Simulation summary

Compound; Symmetry; measured; Theory; Calculated Eg [eV]
cubic HfO2; Fm-3m; HfO2 (phase not stated): band gap = 5.8 eV; DFT-HSE06; 5.4
NaCuS; Pnma, no. 62; -; DFT-HSE06; 1.6
Ti2Co3AlSn; R3m; -; DFT-PBE; 0.4
In3GaP4; Pmn2_1, no. 31; In0.75Ga0.25P (P63mc): band gap = 1.6 eV (nanostructure, 10 K, photoluminescence assigned to band-to-band emission); DFT-HSE06; 1.7